First-principles data

CrCu3 (Pm-3m) was studied in LAK (remark: not the ground state), where its volume equals 13.2 Å³/atom.

NiAg2Mn2O6 (R3) was studied in PBEsol, where its volume equals 11.1 Å³/atom.

Within PBEsol, WAu5 (P-62m) (+1.2% (0001) biaxial strain) is found to have a R at 589 nm of 49.61 %, a RI at 589 nm of 3.696, an imaginary part of the refractive index at 589 nm of 2.700, a RI at 193 nm of 1.210 and an imaginary part of the refractive index at 193 nm of 2.009.

pyrite-type silicon(IV) oxide (Pa-3) was studied in HSE06, where its volume equals 7.2 Å³/atom. As measured, SiO2 (P3221) has a volume of 13.03 Å³/atom (diffraction).

Within LDA, Sn2Ta2Se7Te (Pm) is found to have a theoretical energy gap of 0.00 eV.

NbRh (P4/mmm) was studied in PBEsol, where its volume equals 15.3 Å³/atom. In experiments on it, the volume is 15.38 Å³/atom (diffraction).

SrPbCo4C4 (I422) was studied in PBEsol, where its volume equals 15.4 Å³/atom.

inverse perovskite La3InN (+1.5% (001) biaxial strain) was studied in PET-OMat-S (machine-learned potential), where its volume equals 27.8 Å³/atom. In experiments on unstrained La3InN (Pm-3m), the volume is 26.96 Å³/atom (diffraction).

PtNi4 (I4/mmm) (spin-restricted) was studied in HSE06, where its theoretical energy gap equals 0.00 eV.

Within PET-OMAD-S+D3(BJ) (machine-learned potential), Ag2LiSbSe4 (I-42m) is found to have a VRH shear modulus G of 11.16 GPa, an aggregate Young's modulus Y (VRH) of 30.71 GPa, a C11 of 46.01 GPa, a C12 of 36.77 GPa, a C13 of 37.83 GPa and a C33 of 57.81 GPa.

Zn3S2Se (P63mc) was studied in PBEsol, where its unit-cell parameter a equals 3.848 Å, its c lattice constant equals 18.97 Å, its density equals 4.630 g/cc, its average nearest-neighbour interatomic distance equals 2.340 Å, its shortest center-to-vertex distance in the S coordination polyhedron equals 2.318 Å and its longest S bond length in the first coordination shell equals 2.344 Å.

Ga4TeSe3 (Cm) was studied in SCAN+rVV10 (remark: doubtful: it includes the strain energy of another functional's geometry), where its ΔE vs. Pm order equals -2.309 meV atom⁻¹.

MnCdS2 (P-4m2) was studied in HSE06 (remark: not the ground state), where its net spin moment equals 1.25 Bohr magnetons per atom.

Within MACE-MPA-0 (machine-learned potential), strontium hafnium sulfide (SrHfS3) (R-3) (remark: without LO-TO splitting) is found to have a highest-frequency Γ mode without LO–TO splitting of 322 cm^-1.

Mg2Zn3O5 (Imm2) (-3% biaxial strain in the (001) plane) was studied in MACE-MPA-0 (machine-learned potential), where its strain energy equals 8.015 meV atom⁻¹ and its avg. in-plane stress (+ = tension) equals -3.560 GPa.

Within EAM (force field), Pt5Al (Cmmm) is found to have a VRH shear modulus G of 61.04 GPa, an aggregate Young's modulus Y (VRH) of 169.6 GPa, a polycrystalline Poisson's ratio ν (Hill average) of 0.389, a longitudinal wave velocity of the polycrystalline aggregate of 4.272 km/s, a transverse acoustic velocity v_T in polycrystalline form of 1.818 km/s and a θ_D from the mean sound velocity of 248.0 K.

CoNi2Ga (P4/mmm) (-1% (001) biaxial strain) was studied in TM, where its density of electronic states g(E) within roughly 0.2 eV on either side of the Fermi level equals 0.801 states/eV per atom, its avg. Fermi velocity v_F equals 2.241 10⁵ m/s, its DOS spin polarization near E_F equals -73.15 %, its largest on-site spin moment equals 1.534 μB, its strain energy equals 1.850 meV atom⁻¹ and its avg. in-plane stress (+ = tension) equals -2.246 GPa.

BaCaRh4In2 (P2/m) (+3.6% (001) biaxial strain) was studied in r2SCAN, where its longest In bond length in the first coordination shell equals 2.740 Å and its ε_⊥ (normal to the (001) plane) equals -3.116 %.

Within MACE-MPA-0 (machine-learned potential), MoMn3Te4 (P-43m) is found to have a formation energy of -0.06 eV atom⁻¹.

Within r2SCAN, Hf2ZrVN4 (Pmmm) (under 12 GPa) is found to have a density of electronic states g(E) within roughly 0.2 eV on either side of the Fermi level of 0.289 states/eV per atom, a DOS spin polarization near E_F of 4.98 % and a largest on-site spin moment of 1.872 μB.

Cs2Cu2Cd2Se3S (Cm) was studied in HSE06, where its theoretical lowest direct band-gap energy E_dir equals 3.190 eV and its harmonic average of the effective mass of holes over crystal directions equals 1.014 m_0.

Zn2SSe (Cm) (-1% uniaxial strain parallel to [100]) was studied in MACE-MPA-0 (machine-learned potential), where its strain energy equals 0.572 meV atom⁻¹ and its uniaxial stress (tension positive) equals -0.828 GPa.

Within r2SCAN+D3(BJ), NbW3S7Se (P3m1) (+1.5% (0001) biaxial strain) is found to have a density of electronic states g(E) within roughly 0.4 eV on either side of the Fermi level of 0.203 states/eV per atom.

Within GLLB-SC, Ga2AlP3 (Cm) (under 3 GPa) is found to have a harmonic average of the effective mass of holes over crystal directions of 0.366 m_0.

InSc2BSb4 (P-4m2) was studied in revTPSS, where its density of electronic states g(E) within roughly 0.2 eV on either side of the Fermi level equals 0.215 states/eV per atom.

ZrNH (P42/mmc) was studied in HSE06, where its theoretical energy gap equals 0.00 eV.

ScAuGa (C2/m) was studied in TM (remark: doubtful: it includes the strain energy of another functional's geometry), where its formation energy equals -0.70 eV atom⁻¹.

MgPd6Ga (P4/mmm) was studied in HSE06, where its formation energy equals -0.59 eV atom⁻¹.

Sc4Te3Se (Pm-3m) (Imma ordered phase, 50% dissimilar pairs) was studied in r2SCAN, where its volume equals 24.4 Å³/atom.

Mo3Rh4Co (Cmm2) was studied in PBEsol, where its θ_D from the mean sound velocity equals 442.7 K.

Within r2SCAN, scheelite-type strontium tungsten oxide ([001]–[100] shear strain: +4.5%) is found to have an average nearest-neighbour interatomic distance of 1.918 Å, a shortest center-to-vertex distance in the Sr coordination polyhedron of 2.533 Å and a longest Sr bond length in the first coordination shell of 2.661 Å.

Within MACE-MPA-0 (machine-learned potential), TiNi4In3 (I4/mmm) is found to have a formation energy of -0.21 eV atom⁻¹.